Simulation summary

BiSbTe3 (C2/m), sheet, 1 layer / PBE+D3(BJ) / E_vac − E_VBM: 5.10 eV
GaAl3O6 (R3), Va_{Ga}[0], 40-site supercell / LAK / calculated widest band gap in the vicinity of the Fermi level: 5.098 eV / calculated energy gap between occupied and unoccupied states: 0.257 eV; vs measured: GaAl3O6 (alloy, R-3c): band gap = 7.88 eV (film, XPS energy-loss onset)
CsICl2 (R-3m), Se_{I}, 1 out of 8 / PBEsol / energy of substitution: 1.48 eV
MgCd2ZnO4 (Pmmm) / PBEsol / density of states within about 0.4 eV of the Fermi energy: 0.022 states/eV per atom / Γ-point frequency of the computational cell's topmost phonon branch: 513.2 cm-1
Y2O3 (R-3c) / PBE / unit cell dimension a: 5.805 Å / cell parameter along the c axis: 15.19 Å / ρ: 5.074 g/cc / average nearest-neighbor distance: 2.245 Å / minimum atomic pair distance r_min: 2.245 Å; vs measured: Y2O3 (cubic, Ia-3): density = 5 g/cm³
LuNi2B2C (I4/mmm), Ag_{Ni}, 1 out of 10 / PBE / energy of substitution: 2.04 eV
Au3Mg2 (P-3m1), (0001) surface plane, t_film = 16.8 Å / PBEsol / work function Φ: 3.46 eV
MnPtSb, slab cut parallel to the (110) plane, film thickness ~11 Å / PBE / magnetic moment per atom: 1.35 μB per atom
Na9Sb2P (Immm) / r2SCAN (remark: doubtful: it includes the strain energy of another functional's geometry) / enthalpy of formation: -0.51 eV per atom
Hf3Zr3C4N2 (P321) / LDA / calculated band gap Eg: 0.00 eV
AlCl3 (C2/m), atomically thin sheet, 1-layer slab / PBE+D4 / calculated direct gap Eg,dir: 5.474 eV
GaN, slab cut parallel to the (110) plane, film thickness ~8 Å / LDA / calculated direct gap Eg,dir: 1.709 eV
RuZnB4 (Pmm2), (110) surface plane, t_film = 9.8 Å / optB86b-vdW (remark: doubtful: it includes the strain energy of another functional's geometry) / surface energy γ: 1.34 J m⁻²
Rb2ClBr (P4/mmm), (110) surface plane, t_film = 8.7 Å / PBE / E_vac − E_VBM: 5.34 eV
Mg2PtAg (P4/mmm), (110) surface plane, t_film = 4.4 Å / MACE-MPA-0 (machine-learned potential) / surface energy γ: 0.95 J m⁻²
Ta3MoCo2 (Fmm2), (110) surface plane, t_film = 4.3 Å / MACE-MPA-0 (machine-learned potential) / surface energy γ: 2.49 J m⁻²